DFT results

Q: What does DD-r²SCANH with spin-orbit coupling give for Lu6Y4Te15 in C2/m?
A: The calculated band gap is 1.15 eV.

Q: What does DD-RSH-CAM with spin-orbit coupling give for GeSiB5 in C2?
A: The calculated band gap is 1.98 eV.

Task: estimate the DFT (r2SCAN) result for MnN4 in I41/amd.
Answer: calculated band gap 0.00 eV

Q: What does hybrid DFT (HSE06) give for GdAgGe28Te6Se24 in Pm?
A: The calculated band gap is 1.04 eV.

Q: What does DD-RSH-CAM with spin-orbit coupling give for Rb2MgZn2Si2H12 in R-3m?
A: The calculated band gap is 5.65 eV.

Task: estimate the r²SCAN+rVV10 result for IrS in P42/mmc.
Answer: calculated band gap 0.00 eV

In experiments on In0.2Al0.8N (alloy, P63mc), the band gap is 4.44 eV (film, in the basal plane, 300 K, spectroscopic ellipsometry).
Task: estimate the DD-RSH-CAM with spin-orbit coupling result for ordered In0.2Al0.8N in P21.
Answer: calculated band gap 4.81 eV

Task: estimate the hybrid DFT (HSE06) result for Gd2Si2O7 in C2/m.
Answer: calculated band gap 6.39 eV

Task: estimate the hybrid DFT (HSE06) result for Rb3AsSe3 in P213.
Answer: calculated band gap 2.99 eV

Q: What does DFT (r2SCAN) give for BaZr27Bi18N18 in P3m1?
A: The calculated band gap is 0.00 eV.

Q: What does r²SCAN+rVV10 give for La2Zn3Cl12 in C2/c?
A: The calculated band gap is 4.19 eV.

Measurements on MgMoO4 (C2/m) find a band gap of 4.97 eV (single crystal, optical absorption edge).
Q: What does r²SCAN+rVV10 give for beta-MgMoO4 in C2/m?
A: The calculated band gap is 4.08 eV.

Q: What does r²SCAN0 give for Cs15Ca16CrI16Br32 in Cm?
A: The calculated band gap is 3.67 eV.

Task: estimate the r²SCAN+rVV10 result for Mg4CdZnTe2Se4 in P21.
Answer: calculated band gap 1.85 eV

Task: estimate the DFT (r2SCAN) result for Sc3V7C8 in I4/m.
Answer: calculated band gap 0.00 eV

Task: estimate the DD-r²SCANH with spin-orbit coupling result for Hg2CdZnS4 in P2.
Answer: calculated band gap 1.20 eV